{"formula": "AlCu", "sg": "Pm-3m", "xc": "r2SCAN", "atomic volume [Å3/atom]": 12.9, "measured": "AlCu (C2/m): volume = 14.03 Å³/atom (diffraction)"}
{"formula": "cubic Li3SrGaTe4", "sg": "#215", "xc": "PBE", "hole conductivity effective mass (directional harmonic mean) [m₀]": 0.875, "G_VRH [GPa]": 9.25, "VRH Young's modulus [GPa]": 25.03, "C11 [GPa]": 44.05, "C12 [GPa]": 20.51}
{"formula": "monoclinic tungsten diphosphide", "sg": "#12", "case": "+2.4% uniaxial strain along [001]", "xc": "r2SCAN", "distance from W to its farthest first-shell neighbor [angstrom]": 3.172, "mean lateral strain ε_lat [%]": -0.647}
{"formula": "SOD-magnesium oxide", "xc": "PBE", "remark": "doubtful: it includes the strain energy of another functional's geometry", "energy relative to the rock-salt phase [meV/atom]": 131.2}
{"formula": "K2AgGaF6", "sg": "Fm-3m", "xc": "PET-OMat-S+D3(BJ) (machine-learned potential)", "bulk modulus B [GPa]": 51}
{"formula": "monoclinic AlB4P5", "sg": "#8", "xc": "PBEsol", "calculated minimum vertical band gap [eV]": 0.513}
{"formula": "orthorhombic calcium carbonate", "sg": "#62", "xc": "PBE+D3(BJ)", "calculated minimum vertical band gap [eV]": 4.706}
{"formula": "Hf4CN3", "sg": "Pm-3m", "case": "-1% biaxial strain in the (001) plane", "xc": "r2SCAN", "volumetric mass density [g/cm3]": 13.83, "average distance from each atom to its closest neighbor [angstrom]": 2.248, "min. N–1NN distance [angstrom]": 2.248, "distance from N to its farthest first-shell neighbor [angstrom]": 2.280, "strain component in the direction normal to (001) [%]": 0.409}
{"formula": "orthorhombic ScPb2TaO6", "sg": "#25", "case": "-1% biaxial strain in the (001) plane", "xc": "PBEsol", "distance from Pb to its farthest first-shell neighbor [angstrom]": 2.647, "strain component in the direction normal to (001) [%]": 0.857}
{"formula": "monoclinic RuNiSi2", "sg": "#4", "case": "-1% biaxial strain in the (001) plane", "xc": "PBEsol", "lattice parameter a [angstrom]": 4.513, "b lattice parameter [angstrom]": 4.556, "c-axis lattice parameter [angstrom]": 4.604, "volumetric mass density [g/cm3]": 7.575, "average distance from each atom to its closest neighbor [angstrom]": 2.364, "min. Ni–1NN distance [angstrom]": 2.366}
{"formula": "hexagonal Co4InAl", "sg": "#187", "xc": "LDA", "net spin moment [μB/atom]": 0.52}
{"formula": "A15 Mo3Ga", "case": "+2% biaxial strain in the (001) plane", "xc": "PET-MAD-S 1.6 (machine-learned potential)", "atomic volume [Å3/atom]": 15.6, "measured": "unstrained Mo3Ga (Pm-3n): volume = 15.05 Å³/atom (45 K, diffraction)"}
{"formula": "orthorhombic Ba2YInTe5", "sg": "#36", "xc": "PET-OMAD-S (machine-learned potential)", "atomic volume [Å3/atom]": 35.1, "measured": "volume = 35.49 Å³/atom (153 K, diffraction)"}
{"formula": "trigonal In3GaTeSe3", "sg": "#156", "case": "-2.4% uniaxial strain along [1-100]", "xc": "PBE+D3(BJ)", "mean lateral strain ε_lat [%]": 0.673}
{"formula": "orthorhombic Fe4Co5Pt", "sg": "#65", "case": "-1% uniaxial strain along [001]", "xc": "PBEsol", "calculated band gap Eg [eV]": 0.00}
{"formula": "germanium-III", "case": "+2.4% uniaxial strain along [110], other dimensions held", "xc": "Tersoff (force field)", "strain energy [meV/atom]": 3.349, "longitudinal stress in uniaxial tension (+) or compression (−) [GPa]": 2.039}